Computed values

When the (100) surface plane of Hf2ScSi2 [P4/mbm] (thickness t = 14.0 Å) is calculated with DFT-r2SCAN, the work function is 3.7 eV.
When a neutral O interstitial in CaSb3 [C2/m] (32-atom cell) is calculated with MS-B86bl (remark: doubtful: the cells may differ in a second way, such as a distortion that only some of them made, so their differences needn't come from the stated change), the density of states within about 0.4 eV of the Fermi energy is 0.166 states/eV per atom.
We ran vdW-DF2 on a neutral O vacancy (site 4 of 5) in Sn3GeO5 [P21] (36-atom cell) and found that its calculated largest eigenvalue gap in the neighborhood of the Fermi level is 1.663 eV and its calculated occupied-unoccupied gap is 1.663 eV.
We ran MS-B86bl on Ti2FeIn [P4/mmm] (remark: doubtful: it includes the strain energy of another functional's geometry) and found that its ΔE_f is -0.2 eV/atom.
We ran DFT-r2SCAN on V(In)^× (4-fold site) in ordered Sn0.5Ge0.5In2Se4 [R3m] (28-atom host supercell) and found that its density of states within about 0.4 eV of the Fermi energy is 0.114 states/eV per atom.
We ran DFT-PBEsol on Br(Cl) in a sheet of Y2GeCl2 (1-in-14 replacement) and found that its substitution energy E_sub is 0.3 eV.
When a neutral Zn vacancy (site 4 of 4) in Hf3CuZn8 [Cm] (36-atom cell) is calculated with DFT-r2SCAN, the average outward displacement of the defect's nearest neighbors is -0.096 angstrom and the maximum displacement of a host atom from its unrelaxed position is 0.211 angstrom.
We ran optB88-vdW on a 2D sheet of HfTeSe4 [C2/m] (1L) and found that its electron affinity (EA) is 4.8 eV.
When Sn2Ir2Ca [Cmme] is calculated with r2SCAN+SOC, the density of states within about 0.4 eV of the Fermi energy is 0.451 states/eV per atom.
We ran DFT-PBEsol on the (001) surface plane of PdNb6Ta5 [Immm] (thickness t = 20.6 Å) and found that its surface energy per unit area is 2.7 J/m2.
When Mg2AlIn3Te8 [C2] is calculated with MGGAC, the conduction-band effective mass is 0.25 m0.
We ran DFT-PBEsol on B(C) in rhombohedral barium carbodiimide (1-in-12 replacement) and found that its substitution energy E_sub is 1.1 eV.
We ran SevenNet-0 (machine-learned potential) on Co2Ni2InSnSb2 [Pmm2] and found that its atomic volume is 17 A^3/atom.
We ran DFT-r2SCAN on Sb(Ni) in bunsenite (nickelous oxide) (1-in-16 replacement) (remark: not the ground state) and found that its spin polarisation near the Fermi level is -94.42 %.
We ran DFT-PBEsol on the (11-20) surface of CoNiCu4 [P3m1] (7.5 Å film) and found that its surface energy per unit area is 2.2 J/m2.
We ran sX-LDA on the (101) surface plane of PdRb2Br4Cl2 [I4/mmm] (thickness t = 5.9 Å) and found that its calculated bandgap is 1.6 eV.
When SnSi6C2Ge5 [P1] is calculated with r2SCAN+SOC, the density of states within about 0.4 eV of the Fermi energy is 0.084 states/eV per atom.
When the (100) surface of Ti3Ag [P4/nmm] (7.2 Å film) is calculated with EAM (force field) (remark: doubtful: the cells may differ in a second way, such as a distortion that only some of them made, so their differences needn't come from the stated change), the surface energy per unit area is 1.4 J/m2.
When Si substituting for As in CuGeAsTe [R3m] (1 in 7) is calculated with DFT-HSE06, the density of states within about 0.4 eV of the Fermi energy is 0.176 states/eV per atom.
We ran r2SCAN+D3(BJ)-ATM on Al2MoTi [Imm2] (remark: doubtful: the average over energy may be far from the value at the Fermi level itself, and can even change the other way) and found that its density of states within about 0.2 eV of the Fermi energy is 0.653 states/eV per atom.
We ran DFT-PBEsol on InSb (indium monoantimonide) and found that its atomic volume is 35 A^3/atom. In the lab, it shows a volume of 33.85 Å³/atom (diffraction).
When the (100) surface plane of GaScY [P4/nmm] (thickness t = 12.7 Å) is calculated with r2SCAN+D3(BJ)+SOC, the density of states within about 0.2 eV of the Fermi energy is 1.228 states/eV per atom.
When Bi(Y) in pyrochlore V2Y2O7 (1-in-8 replacement) is calculated with HSE12s, the M_tot per cell is 8 μB and the largest local spin magnetic moment μ_spin is 0.904 μB.
We ran DFT-HSE06 on Ca4Ag3Bi [R-3m] and found that its atomic volume is 28 A^3/atom.
When SnAlMn4C2 [P-6m2] is calculated with DFT-r2SCAN (remark: not the ground state), the density of states within about 0.2 eV of the Fermi energy is 0.492 states/eV per atom, the spin polarisation near the Fermi level is -46.36 % and the largest local spin magnetic moment μ_spin is 2.704 μB.
When AlTi8Sb2 [C2/m] is calculated with DFT-HSE06, the density of states within about 0.4 eV of the Fermi energy is 0.723 states/eV per atom.
We ran DFT-PBEsol on Cd(Ag) in AgZr4 [I4/mmm] (1-in-5 replacement) and found that its substitution energy E_sub is 0.0 eV.
We ran DFT-r2SCAN on ordered Cu2Zn0.5Hg0.5GeSe3Te [Amm2] and found that its mean nearest-neighbour (NN) distance of zinc for a coordination number of 4 is 2.555 angstrom.
We ran DFT-r2SCAN on Pd(i)^× in Ga4Au3PdY2 [P-4m2] (30-atom host supercell, chemical potentials taken from the elemental phases) and found that its formation enthalpy is 0.6 eV.
We ran DFT-r2SCAN on ZnRhMg [I4/mmm] and found that its atomic volume is 16 A^3/atom.
When Co(Ni) in Al4NiRu3 [Pmmm] (1-in-4 replacement) is calculated with DFT-r2SCAN, the density of states within about 0.4 eV of the Fermi energy is 0.593 states/eV per atom.
When WMoSe4 [P-6m2] is calculated with DFT-HSE06, the calculated largest eigenvalue gap in the neighborhood of the Fermi level is 1.435 eV and the calculated occupied-unoccupied gap is 1.435 eV. When Mo0.5W0.5Se2 (monolayer, P63/mmc) is measured, the optical gap is 1.57 eV (monolayer, 300 K, photoluminescence).